Simulation summary

We ran PBEsol on TiPtZn (P-3m1, #164) and found that its out-of-plane (c-axis) ρλ product is 35.84 10⁻¹⁶ Ω m².
When InGaAl3N5 (R3m, #160) is calculated with MN15-L, the theoretical smallest direct gap is 1.400 eV.
We ran r2SCAN on YCdCu (I4mm) and found that its basal-plane ρλ is 11.62 10⁻¹⁶ Ω m² and its out-of-plane (c-axis) ρλ product is 12.96 10⁻¹⁶ Ω m².
Experiment gives unstrained BP (F-43m) a band gap of 2.0 eV (300 K). We ran HSE06 on wurtzite BP (+2.25% biaxial strain parallel to (11-20), zero out-of-plane strain) and found that its theoretical E_gap is 1.7 eV.
We ran PBEsol on YLiO2 (P63/mmc, #194) and found that its heat of formation is -2.9 eV/atom.
We ran HSE06 on K2AsF5 (I4mm) and found that its heat of formation is -2.5 eV/atom.
We ran PBEsol on Sr4CdPbP2As2 (Pm, #6) and found that its heat of formation is -0.8 eV/atom.
We ran GFN1-xTB (tight binding) on ordered Ga0.75Al0.25P (P-4m2, #115) (ε_biax = +0.75% in the (001) plane) and found that its volume is 22 A^3/atom.
We ran PBEsol on Pd5Sn (C2/m, #12) (ε_biax = -3% in the (010) plane) and found that its density of states within about 0.2 eV of the Fermi energy is 0.599 states/eV per atom, its strain energy per atom is 18.51 meV per atom and its average in-plane stress (σxx + σyy)/2 (tensile > 0) is -7.262 GPa.
When FeAsS (P21/c) is measured, the bulk modulus is 123 GPa (powder, synchrotron X-ray diffraction in a diamond anvil cell to 28.2 GPa). When arsenopyrite FeAsS is calculated with r2SCAN, the compression modulus is 154 GPa.
When LiAgSO4 (I-4, #82) is calculated with r2SCAN, the a-axis length is 5.085 Å, the unit cell dimension c is 7.481 Å, the theoretical density is 3.621 g/cm3 and the average distance from each atom to its closest neighbor is 1.675 Å.
Experiment gives unstrained NbN (phase not stated) a band gap of 0 eV (a metal, no gap). We ran HSE06 on NbN (Pm-3m) (on the lattice of NbO) and found that its theoretical E_gap is 0.0 eV.